Q: What does r2SCAN meta-GGA give for Ba5Hf4S13 (No. 139)?
A: The lattice parameter a is 4.976 angstrom, the lattice parameter c is 45.53 angstrom, the density is 5.354 g/cc and the mean nearest-neighbor separation is 2.679 angstrom.

Task: estimate the GGA-PBEsol result for CoPtAl2 (No. 4) (uniaxially strained by -0.75% along [100]).
Answer: lattice parameter a 4.679 angstrom, cell length b 4.759 angstrom, lattice parameter c 4.736 angstrom, density 9.700 g/cc, mean nearest-neighbor separation 2.428 angstrom and shortest Co–neighbor distance in the first coordination shell 2.407 angstrom

Task: estimate the GGA-PBEsol result for Co4PdPt3 (Cm).
Answer: lattice parameter a 5.302 angstrom, cell length b 8.025 angstrom, lattice parameter c 5.020 angstrom, density 14.95 g/cc, mean nearest-neighbor separation 2.466 angstrom and β (conventional cell) 105.3 °

Q: What does r2SCAN meta-GGA give for ordered LaNiSn0.5Si0.5As (No. 99) (biaxially strained by +1% in the (001) plane)?
A: The lattice parameter a is 4.250 angstrom, the lattice parameter c is 9.710 angstrom, the density is 6.550 g/cc, the mean nearest-neighbor separation is 2.582 angstrom, the shortest Sn–neighbor distance in the first coordination shell is 2.506 angstrom and the longest Sn–neighbour distance in the first coordination sphere is 2.627 angstrom.

Q: What does GGA-PBEsol give for Fe5Co5PtNi (No. 44) (biaxially strained by +0.5% in the (001) plane)?
A: The lattice parameter a is 3.929 angstrom, the cell length b is 3.932 angstrom, the lattice parameter c is 17.61 angstrom, the density is 10.11 g/cc, the mean nearest-neighbor separation is 2.413 angstrom and the shortest Pt–neighbor distance in the first coordination shell is 2.549 angstrom.

Q: What does r2SCAN meta-GGA give for YbFe2Ge2 (No. 139) (ferromagnetic configuration) (remark: doubtful)?
A: The lattice parameter a is 3.897 angstrom and the mean nearest-neighbor separation is 2.564 angstrom.
In the lab, YbFe2Ge2 (CeAl2Ga2 type, I4/mmm) shows a = 3.924, c = 10.503 Å.

Task: estimate the r2SCAN meta-GGA result for Ca3Mg (Cmcm) (+1.5% uniaxial strain along [001]).
Answer: lattice parameter a 4.023 angstrom, cell length b 14.14 angstrom, lattice parameter c 10.78 angstrom, density 1.565 g/cc, mean nearest-neighbor separation 3.439 angstrom and shortest Ca–neighbor distance in the first coordination shell 3.433 angstrom

Q: What does r2SCAN meta-GGA give for Mn4ZnGaN2 (No. 187)?
A: The lattice parameter a is 2.851 angstrom, the lattice parameter c is 12.89 angstrom, the density is 7.008 g/cc and the mean nearest-neighbor separation is 2.154 angstrom.

Task: estimate the r2SCAN+D3(BJ) result for ordered MoReS2.5Te0.5Se (No. 6) (uniaxially strained by +1.5% along [100]).
Answer: lattice parameter a 5.671 angstrom, cell length b 3.206 angstrom, lattice parameter c 12.85 angstrom, density 7.181 g/cc, mean nearest-neighbor separation 2.425 angstrom and shortest Mo–neighbor distance in the first coordination shell 2.384 angstrom

Task: estimate the HSE06 hybrid DFT result for Cu2ZnSnS4 (Pmn21) (+1.2% biaxial strain in the (010) plane).
Answer: lattice parameter a 7.743 angstrom, cell length b 6.607 angstrom, lattice parameter c 6.406 angstrom, density 4.453 g/cc, mean nearest-neighbor separation 2.349 angstrom and shortest Cu–neighbor distance in the first coordination shell 2.333 angstrom
When unstrained Cu2ZnSnS4 (kesterite, I-4) is measured, the density is 4.56 g/cm³.

Q: What does HSE06 hybrid DFT give for Pb5SnS5Se (No. 6) (uniaxially strained by +2% along [100])?
A: The lattice parameter a is 7.506 angstrom, the cell length b is 4.214 angstrom, the lattice parameter c is 10.32 angstrom, the density is 7.089 g/cc, the mean nearest-neighbor separation is 2.828 angstrom and the shortest Se–neighbor distance in the first coordination shell is 2.942 angstrom.

Task: estimate the r2SCAN meta-GGA result for AuPd2CuSn2 (No. 156) (uniaxially strained by -0.5% along [1-100]).
Answer: lattice parameter a 4.527 angstrom, lattice parameter c 5.750 angstrom, density 11.52 g/cc, mean nearest-neighbor separation 2.686 angstrom, longest Cu–neighbour distance in the first coordination sphere 3.554 angstrom and mean transverse strain ε_trans 0.489 %

Task: estimate the r2SCAN meta-GGA result for NbV5 (Cmmm) (-0.5% biaxial strain in the (001) plane).
Answer: lattice parameter a 4.273 angstrom, cell length b 12.92 angstrom, lattice parameter c 3.050 angstrom, density 6.854 g/cc, mean nearest-neighbor separation 2.546 angstrom and shortest Nb–neighbor distance in the first coordination shell 2.625 angstrom

Task: estimate the r2SCAN meta-GGA result for Ta4NbC4 (No. 87).
Answer: lattice parameter a 7.000 angstrom, lattice parameter c 4.481 angstrom, density 13.08 g/cc and mean nearest-neighbor separation 2.140 angstrom

Q: What does HSE06 hybrid DFT give for Ba4Sr3MgGe4 (No. 6) (biaxially strained by +0.75% in the (001) plane)?
A: The lattice parameter a is 8.580 angstrom, the cell length b is 5.164 angstrom, the lattice parameter c is 9.475 angstrom, the density is 4.460 g/cc, the mean nearest-neighbor separation is 3.230 angstrom and the shortest Ge–neighbor distance in the first coordination shell is 2.924 angstrom.

Task: estimate the r2SCAN meta-GGA result for Ti3VRu2Si4 (Amm2) (+1.5% uniaxial strain along [010]).
Answer: lattice parameter a 3.807 angstrom, cell length b 8.870 angstrom, lattice parameter c 8.551 angstrom, density 5.854 g/cc, mean nearest-neighbor separation 2.448 angstrom and shortest V–neighbor distance in the first coordination shell 2.505 angstrom

Task: estimate the HSE06+D3 result for CH6N4O4 (No. 14) (at a pressure of 2 GPa).
Answer: lattice parameter a 3.512 angstrom, cell length b 13.46 angstrom, lattice parameter c 10.53 angstrom, density 1.883 g/cc, mean nearest-neighbor separation 1.122 angstrom and shortest O–neighbor distance in the first coordination shell 1.247 angstrom
When CH6N4O4 (P21/c) is measured, a = 3.701, b = 13.875 Å (single crystal, 296 K, single-crystal X-ray diffraction, on the paper's own axes).

Task: estimate the r2SCAN meta-GGA result for AgHg2GaSe3S (No. 8).
Answer: lattice parameter a 8.528 angstrom, cell length b 8.526 angstrom, lattice parameter c 7.144 angstrom, density 6.695 g/cc, mean nearest-neighbor separation 2.448 angstrom and β (conventional cell) 125.9 °

Q: What does HSE06+D3 give for C18H12N4 (No. 2)?
A: The lattice parameter a is 6.399 angstrom, the cell length b is 7.488 angstrom, the lattice parameter c is 8.157 angstrom, the density is 1.281 g/cc, the mean nearest-neighbor separation is 1.140 angstrom and the shortest H–neighbor distance in the first coordination shell is 1.081 angstrom.
Experimentally, C18H12N4 (P-1) has a = 6.389, b = 7.608, c = 8.311 Å (single crystal, 295 K, single-crystal X-ray diffraction, on the paper's own axes).

Task: estimate the GGA-PBEsol result for Co8Al (No. 139) (spin polarization neglected).
Answer: lattice parameter a 7.304 angstrom, lattice parameter c 3.443 angstrom, density 9.014 g/cc and mean nearest-neighbor separation 2.378 angstrom

Task: estimate the r2SCAN meta-GGA result for Sr2AgHgBi2 (No. 156) (biaxially strained by -1.5% in the (0001) plane).
Answer: lattice parameter a 4.844 angstrom, lattice parameter c 18.46 angstrom, density 7.983 g/cc, mean nearest-neighbor separation 3.066 angstrom, shortest Ag–neighbor distance in the first coordination shell 2.797 angstrom and longest Ag–neighbour distance in the first coordination sphere 2.802 angstrom

Task: estimate the r2SCAN meta-GGA result for NdRh6Ge4 (P-6m2) (at 4 GPa).
Answer: lattice parameter a 7.117 angstrom, lattice parameter c 3.838 angstrom, density 10.38 g/cc, mean nearest-neighbor separation 2.520 angstrom, shortest Ge–neighbor distance in the first coordination shell 2.460 angstrom and longest Ge–neighbour distance in the first coordination sphere 2.533 angstrom
Experimentally, NdRh6Ge4 (P-6m2) at ambient pressure has a = 7.144 Å (single crystal, single-crystal X-ray diffraction).

Q: What does r2SCAN meta-GGA give for ZrV2N (No. 65) (at a pressure of 5 GPa)?
A: The lattice parameter a is 4.543 angstrom, the cell length b is 7.975 angstrom, the lattice parameter c is 2.881 angstrom, the density is 6.591 g/cc, the mean nearest-neighbor separation is 2.060 angstrom and the shortest Zr–neighbor distance in the first coordination shell is 2.271 angstrom.

Task: estimate the r2SCAN+rVV10 result for Hf2TaS2Se4 (No. 156) (uniaxially strained by +0.8% along [0001]).
Answer: lattice parameter a 3.624 angstrom, lattice parameter c 18.49 angstrom, density 7.249 g/cc, mean nearest-neighbor separation 2.586 angstrom, shortest S–neighbor distance in the first coordination shell 2.511 angstrom and longest S–neighbour distance in the first coordination sphere 2.525 angstrom

Task: estimate the HSE06 hybrid DFT result for MnTiCl6 (No. 148).
Answer: lattice parameter a 6.207 angstrom, lattice parameter c 16.72 angstrom, density 2.817 g/cc and mean nearest-neighbor separation 2.365 angstrom

Task: estimate the r2SCAN meta-GGA result for Ta3Nb2CrC6 (No. 156).
Answer: lattice parameter a 3.153 angstrom, lattice parameter c 15.17 angstrom, density 10.85 g/cc and mean nearest-neighbor separation 2.204 angstrom

Q: What does r2SCAN meta-GGA give for La2CuP2O (No. 12) (biaxially strained by -1% in the (001) plane)?
A: The lattice parameter a is 14.96 angstrom, the cell length b is 4.111 angstrom, the lattice parameter c is 10.02 angstrom, the density is 5.841 g/cc, the mean nearest-neighbor separation is 2.326 angstrom and the shortest P–neighbor distance in the first coordination shell is 2.214 angstrom.

Q: What does r2SCAN meta-GGA give for Ti3SiB (Cmcm) (at 2 GPa)?
A: The lattice parameter a is 3.337 angstrom, the cell length b is 9.985 angstrom, the lattice parameter c is 8.396 angstrom, the density is 4.333 g/cc, the mean nearest-neighbor separation is 2.268 angstrom and the shortest B–neighbor distance in the first coordination shell is 2.168 angstrom.

Q: What does r2SCAN meta-GGA give for Ni3Fe3Cu2 (No. 65)?
A: The lattice parameter a is 6.884 angstrom, the cell length b is 7.346 angstrom, the lattice parameter c is 3.569 angstrom, the density is 8.661 g/cc and the mean nearest-neighbor separation is 2.472 angstrom.

Q: What does GGA-PBEsol give for MnTcF6 (No. 225) (spin polarization neglected)?
A: The lattice parameter a is 7.655 angstrom, the density is 3.952 g/cc and the mean nearest-neighbor separation is 1.882 angstrom.

Q: What does r2SCAN meta-GGA give for ordered Cd0.4Mg0.6S0.6Se0.4 (No. 44) (biaxially strained by -0.8% in the (010) plane)?
A: The lattice parameter a is 4.110 angstrom, the cell length b is 4.190 angstrom, the lattice parameter c is 28.82 angstrom, the density is 3.692 g/cc, the mean nearest-neighbor separation is 2.491 angstrom and the shortest Cd–neighbor distance in the first coordination shell is 2.552 angstrom.

Q: What does GGA-PBEsol give for ordered Cd0.4Zn0.6S0.6Se0.4 (No. 160) (uniaxially strained by +0.8% along [0001])?
A: The lattice parameter a is 3.984 angstrom, the lattice parameter c is 49.65 angstrom, the density is 4.927 g/cc, the mean nearest-neighbor separation is 2.396 angstrom, the shortest Zn–neighbor distance in the first coordination shell is 2.315 angstrom and the longest Zn–neighbour distance in the first coordination sphere is 2.448 angstrom.